Task: estimate the DFT (PBEsol) result for potassium hydride (KH) in Fm-3m.
Answer: average volume per atom 22 Å3/atom
In experiments on KH (Fm-3m), the volume is 23.15 Å³/atom (diffraction).